Simulation summary

BaMgO2 in P4/mmm
functional: DFT (LDA)
volume: 16 Å³/atom

MgTiIrAl in F-43m
functional: PET-OMAD-S (machine-learned potential)
volume: 15 Å³/atom

Ni2Ga2Pb intermetallic in P-3m1, no. 164
functional: SCAN+rVV10
volume: 16 Å³/atom

WFe5 intermetallic in P-62m, no. 189
functional: SevenNet-0 (machine-learned potential)
volume: 12 Å³/atom

Sc2ZnAl3 intermetallic in R-3m, no. 166, (0001) plane strained biaxially by +0.75%
functional: DFT-HSE06
volume: 18 Å³/atom

Y2SiMoO8 in I-4, no. 82, (001) plane strained biaxially by +1.2%
functional: DFT-r2SCAN
volume: 12 Å³/atom

AgCNS in R3m, no. 160
functional: DFT-PBEsol
volume: 22 Å³/atom
experiment: AgCNS (C2/c): volume = 17.71 Å³/atom (diffraction)

GaAl4P3Se3 in Pmm2, no. 25
functional: rSCAN
volume: 22 Å³/atom

InNiCu2Sn8 intermetallic in I4/mmm, no. 139
functional: HSE12s
volume: 24 Å³/atom

Y2Ir2Cu in Immm
functional: MACE-MPA-0 (machine-learned potential)
volume: 20 Å³/atom

Ta4RhAu3 intermetallic in I4/mmm, no. 139
functional: HSE12
volume: 17 Å³/atom

Ta3Mo5 in Im-3m
functional: DFT-PBEsol
volume: 16 Å³/atom

magnesium titanium oxide (Mg6TiO8) in Fm-3m, no. 225, under uniaxial strain of +0.75% in the [001] direction
functional: DFT (LDA)
volume: 10 Å³/atom

YScGe in P4/nmm
functional: vdW-DF-cx
volume: 23 Å³/atom

ordered CaS0.5Se0.5 in R-3m, no. 166, under uniaxial strain of +0.75% in the [0001] direction
functional: PET-MAD-S 1.6 (machine-learned potential)
volume: 25 Å³/atom

In2Al2NP3 in Amm2
functional: DFT-HSE06
volume: 20 Å³/atom

HfRh2Zn intermetallic in Pmmm, no. 47
functional: DFT-PBEsol
volume: 15 Å³/atom

Pt7Zn intermetallic in Fm-3m, no. 225
functional: DFT-HSE06
volume: 15 Å³/atom

half-Heusler RhScTe
functional: DFT-PBEsol
volume: 20 Å³/atom

AgGe in Cmcm
functional: PET-OMAD-S (machine-learned potential)
volume: 18 Å³/atom

Rh2AuZn3 intermetallic in Cmmm, no. 65
functional: optB86b-vdW
volume: 14 Å³/atom

Ni2CuAl intermetallic in Fm-3m, no. 225
functional: MACE-MPA-0 (machine-learned potential)
volume: 12 Å³/atom

zinc tin oxide (ZnSn3O4) in Pmm2, no. 25
functional: r²SCAN+rVV10
volume: 17 Å³/atom

BaAg2Sn2 in I4/mmm
functional: DFT-HSE06
volume: 27 Å³/atom
experiment: volume = 26.26 Å³/atom (diffraction)

SbRuF6 in R-3
functional: DFT-HSE06
remark: doubtful: it relaxed to a cell whose proportions differ from the given one's by over 8%
volume: 17 Å³/atom

tantalum niobium tungsten carbide (TaNb3W2C3) in P3m1, no. 156
functional: PET-MAD-S 1.6 (machine-learned potential)
volume: 13 Å³/atom

Pb4SSe3 in Pmmm
functional: DFT-PBEsol
volume: 28 Å³/atom

Zn2MgSeTe2 in P3m1, no. 156
functional: DFT-r2SCAN
volume: 28 Å³/atom

W2IrRh in Pmm2
functional: DFT (LDA)
volume: 14 Å³/atom

Ta3In in P4/mmm, -2.4% biaxial strain in the (100) plane
functional: HISS+SOC
volume: 18 Å³/atom

cesium scandium bismuth telluride (Cs2ScBiTe4) in P2/m, no. 10
functional: DFT-PBEsol
volume: 37 Å³/atom

lead titanium niobium oxide (Pb2TiNbO6) in P4/mmm, no. 123
functional: DFT-r2SCAN
volume: 13 Å³/atom